Simulation summary

compound, symmetry, system, functional, remark, result, expt.
ordered CdS0.5Se0.5, #156, -, PBEsol, -, directionally averaged hole effective mass (harmonic mean) 0.231 m_e, -
GaAlAsSb, #26, -, SG4, -, lowest optical-branch frequency at the BZ center (negative for an imaginary mode) 41.61 cm⁻¹, -
SrCaPb4O10, P1, -, MACE-MPA-0 (machine-learned potential), -, volume per atom 16 Å^3/atom, -
MgSn2Cl6, #12, -, GLLB-SC, -, CBM effective mass 0.70 m_e, -
manganese disulphide, #186, -3.6% biaxial strain in the (0001) plane, HSE06, -, net spin moment 1.0 μB/atom, -
MgCdNi4Ga2, #65, -, PBEsol, doubtful: it relaxed to a cell whose proportions differ from the given one's by over 8%, volume per atom 13 Å^3/atom, -
ScGaAlN3, #156, +1.8% shear strain between [0001] and [11-20], LDA, -, E_strain 1.228 meV atom⁻¹; σ_shear 2.314 GPa, -
carbon disulphide, #62, at 2 GPa, HSE06+D3, without LO-TO splitting, highest-frequency Γ mode without LO–TO splitting 1579 cm⁻¹, CS2 (Cmce) at ambient pressure: highest zone-centre phonon = 1530 cm⁻¹ (ATR infrared)
Fe4MnAl2, #166, at 2 GPa, PBEsol+SOC, -, average DOS within approximately ±0.2 eV of the Fermi level 1.021 states/eV per atom; largest local magnetic moment (spin contribution) 2.165 μ_B; largest orbital moment magnitude on any atom 0.053 μ_B, -
Zr2NiSi2, #71, -, r2SCAN, -, average DOS within approximately ±0.2 eV of the Fermi level 0.647 states/eV per atom, -
LiP3O8, #12, -, SevenNet-0 (machine-learned potential), without LO-TO splitting, highest-frequency Γ mode without LO–TO splitting 1255 cm⁻¹, -
C5H7N11O6, P-1, -, SCAN+rVV10, -, volume per atom 9 Å^3/atom, "volume = 9.97 Å³/atom (150 K, diffraction)"
Pb3GeHg2Te6, #65, -, r2SCAN, -, average DOS within approximately ±0.4 eV of the Fermi level 0.317 states/eV per atom, -
Ni2Cu2Zn, #166, -, optB88-vdW, -, average DOS within approximately ±0.2 eV of the Fermi level 0.916 states/eV per atom; spin polarization around the Fermi energy -54.70 %; largest local magnetic moment (spin contribution) 0.386 μ_B, -
TiNiSi3, #65, -, HSE06, -, volume per atom 14 Å^3/atom, -
niobium monoarsenide, #109, -1.5% uniaxial strain along [110], HSEsol, -, theoretical electronic band gap 0.0 eV, "unstrained NbAs (I41md): band gap = 0 eV (metallic, no gap)"
Hf4CrN5, R-3m, -, r2SCAN, -, formation energy -1.7 eV/atom, -
ZnGaAlS4, #82, -1.2% biaxial strain in the (001) plane, r2SCAN, -, lattice strain Δd/d_0 of the (001) planes 1.151 %, -
Rb2LaInTe4, #10, -, SevenNet-0 (machine-learned potential), -, G_Hill 8.25 GPa; E_Hill 21.84 GPa; ν_VRH 0.324; polycrystalline P-wave velocity 2.543 km s⁻¹; transverse sound velocity v_t of the polycrystalline aggregate 1.299 km s⁻¹; θ_D from the mean sound velocity 127.0 K, -
Ca2TaTiO6, R3, on the lattice of Ca2TaPbO6, r2SCAN, -, spin polarization around the Fermi energy 100 %; largest local magnetic moment (spin contribution) 0.813 μ_B, -
Cs2BaSrTe2F2, P4mm, at 1.5 GPa, HSE06, -, theoretical electronic band gap 1.9 eV, -
MgHg2Te3, #36, -, PBEsol, -, CBM effective mass 0.04 m_e, -
phenanthrene (C14H10), -, at 1.5 GPa, r²SCAN+D3(BJ), -, a-axis lattice constant 8.024 Å; b lattice parameter 5.702 Å; lattice parameter c 9.032 Å; ρ_calc 1.440 g/cm³; nearest-neighbor distance averaged over all atoms 1.135 Å; minimum first-shell coordination distance d_min of C 1.078 Å, "C14H10 (P21): a = 8.458, b = 6.164, c = 9.482 Å (synchrotron powder X-ray diffraction, on the paper's own axes)"
MoGa, #141, -, r2SCAN, -, volume per atom 15 Å^3/atom, -
MoW2Al6, C222, -, PBEsol, -, average DOS within approximately ±0.2 eV of the Fermi level 0.712 states/eV per atom, -
MgBi2O4, #12, at 4.5 GPa, r2SCAN, -, volume per atom 14 Å^3/atom, -
K2HgSnS4, #5, -, PBEsol, -, CBM effective mass 0.33 m_e, -
LiTaO2, #156, P3m1 order with 25% unlike pairs, PBEsol, -, average DOS within approximately ±0.4 eV of the Fermi level 0.283 states/eV per atom; energy difference ΔE with respect to the P63/mmc ordered configuration 572.0 meV atom⁻¹, -
nickel, #225, -0.75% uniaxial strain along [111], r²SCAN+SOC, -, average DOS within approximately ±0.2 eV of the Fermi level 1.290 states/eV per atom; largest local magnetic moment (spin contribution) 0.733 μ_B; largest orbital moment magnitude on any atom 0.049 μ_B, "unstrained Ni (Fm-3m): ordered moment = 0.62 μB (for Ni, neutron scattering)"
ordered Sr0.5Ca0.5N2, #5, at 6 GPa, r2SCAN, -, a-axis lattice constant 6.291 Å; b lattice parameter 3.946 Å; lattice parameter c 6.516 Å; ρ_calc 3.891 g/cm³; nearest-neighbor distance averaged over all atoms 1.604 Å; minimum first-shell coordination distance d_min of N 1.234 Å, -
MnCuCoAl, #216, -, r2SCAN, -, formation energy -0.3 eV/atom, -
Sc4SnC2Se, #187, -, r2SCAN, -, formation energy -1.1 eV/atom, -